Computed values

GGA-PBEsol gives tetragonal Pb₂RuNbO₆ [#87] an atomic volume of 12.6 A^3/atom. Experiment gives BiTeBr (ambient-pressure layered phase, BiTeI type, P3m1) a highest zone-centre phonon of 152 cm⁻¹ (single crystal, 300 K, Raman spectroscopy). rVV10 gives hexagonal BiTeBr [#186] (remark: without LO-TO splitting) a highest-frequency Γ mode without LO–TO splitting of 157 cm⁻¹. GGA-PBE gives cubic VN a density of electronic states g(E) within roughly 0.2 eV on either side of the Fermi level of 0.803 states/eV per atom and a mean carrier speed at the Fermi energy of 4.487 10⁵ m/s. GGA-PBE gives tetragonal ZrSiN₂ [#123] an incompressibility of 190 GPa. HSE predicts that monoclinic TiSi₂O₆ [#5] has a calculated bandgap energy of 5.86 eV. DFT-LDA gives Co2PtNi [Cmmm] a density of electronic states g(E) within roughly 0.2 eV on either side of the Fermi level of 1.246 states/eV per atom, a mean carrier speed at the Fermi energy of 2.930 10⁵ m/s, a DOS spin polarization near E_F of -70.38 % and a maximum spin magnetic moment on a single atom of 1.673 Bohr magnetons. Measurements on Zr0.5Ti0.5Se2 (P2/m) find a volume of 23.13 Å³/atom (diffraction). PBE+D3(BJ) predicts that trigonal ordered Zr₀.₅Ti₀.₅Se₂ [#164] has an atomic volume of 22.4 A^3/atom. PET-OMat-S (machine-learned potential) predicts that ScInAlGaN4 [P2/m] has an atomic volume of 10.7 A^3/atom. r²SCAN predicts that cubic K₂TeBrF₆ [#225] has a lattice parameter along the a axis of 9.811 angstrom, a density ρ of 2.811 g/cm^3, a ⟨d_NN⟩ of 2.392 angstrom, a minimum first-shell distance around K of 3.498 angstrom and a longest center-to-vertex distance in the K coordination polyhedron of 3.498 angstrom. PET-OMat-S (machine-learned potential) gives hexagonal AcN [#186] an atomic volume of 25.2 A^3/atom. GGA-PBEsol gives ZrTi2O6 [C222] (at 1.5 GPa) an atomic volume of 20.9 A^3/atom. PBE+D3(BJ) gives tetragonal CuZnS₂ [#115] (biaxial ε_∥ = +2%, (110) plane) an atomic volume of 18.4 A^3/atom. In experiments on SiC (R3m), the volume is 10.34 Å³/atom (diffraction). r²SCAN predicts that SiC [P-6m2] has an atomic volume of 10.9 A^3/atom. PBEsol+U gives orthorhombic TaSbO₅ [#47] (remark: without LO-TO splitting) a highest-frequency Γ mode without LO–TO splitting of 955 cm⁻¹. GGA-PBE predicts that L12 Pd3Fe [Pm-3m] (+1.2% biaxial strain in the (001) plane) has an atomic volume of 14.8 A^3/atom. GGA-PBEsol predicts that tetragonal SrZrPd₄Si₄ [#99] has a calculated bandgap energy of 0.00 eV. r²SCAN gives Zn2AsBr [R-3m] an E_form of -0.36 eV/atom. SevenNet-l3i5+D3(BJ) (machine-learned potential) predicts that monoclinic SnSiGeAs₄ [#3] (biaxial ε_∥ = -1.5%, (001) plane) has an atomic volume of 23.9 A^3/atom. GFN1-xTB (tight binding) predicts that Ir11Ni [P-6m2] (+1.2% uniaxial strain along [1-100]) has a strain energy of 1.547 meV atom⁻¹ and an axial stress under uniaxial loading (tensile positive) of 3.085 GPa. GGA-PBE gives hexagonal ordered Hg₀.₅Zn₀.₅S [#186] a lattice parameter along the a axis of 4.028 angstrom, a c-axis length of 13.33 angstrom, a density ρ of 5.854 g/cm^3 and a ⟨d_NN⟩ of 2.417 angstrom. SevenNet-0+D3(BJ) (machine-learned potential) predicts that cubic K₂PdF₆ [#225] has a G_H of 10.26 GPa, a VRH Young's modulus of 27.21 GPa, an elastic stiffness c11 of 36.79 GPa, an elastic stiffness c12 of 20.71 GPa, an elastic stiffness c44 of 12.08 GPa and a ν (Hill average) of 0.326. WC predicts that zinc-blende CdTe [#216] (ε_[001] = +1.2%, uniaxial) (remark: doubtful: it includes the strain energy of another functional's geometry) has a strain energy of 0.036 meV atom⁻¹. In experiments on MgSiO3 (enstatite, Pbca), the band gap is 8.8 eV (300 K, normal-incidence specular reflectance). PBE0@PBE predicts that monoclinic MgSiO₃ [#12] has a calculated direct band gap of 7.780 eV. DFT-LDA predicts that defect chalcopyrite ZnIn₂Te₄ has an atomic volume of 31.3 A^3/atom. GGA-PBEsol gives monoclinic HfO₂ (biaxial ε_∥ = +1.5%, (001) plane) an average of the two in-plane principal stresses (tension taken as positive) of 6.233 GPa. HSE predicts that SnBiSbS4 [I-4m2] (at 3 GPa) has a calculated bandgap energy of 0.00 eV. GGA-PBE gives monoclinic ordered Mg₀.₃₇₅Zn₀.₆₂₅O [#6] (applied [001]–[010] shear of +2.25%) a strain energy of 0.828 meV atom⁻¹ and a τ of 0.955 GPa. PET-MAD-S 1.6 (machine-learned potential) predicts that tetragonal Pd₅InAs [#123] (biaxial ε_∥ = +3%, (001) plane) has an atomic volume of 16.6 A^3/atom. WC predicts that tetragonal Pb₂ZrSnO₆ [#123] (remark: doubtful: it includes the strain energy of another functional's geometry) has an E_form of -1.98 eV/atom. GGA-PBE gives trigonal K₂NaCl₃ [#164] (+2.4% (0001) biaxial strain, out-of-plane dimension fixed) a calculated direct band gap of 4.788 eV. In the lab, Sb2S3 (Pnma) shows a smallest direct gap of 1.72 eV (single crystal, direct, optical absorption). HSEsol predicts that Sb2S3 [R-3m] has a calculated direct band gap of 0.493 eV. GGA-PBE predicts that tetragonal CaLaInO₄ [#107] has a lattice parameter along the a axis of 4.157 angstrom, a c-axis length of 12.32 angstrom, a density ρ of 5.581 g/cm^3 and a ⟨d_NN⟩ of 2.133 angstrom.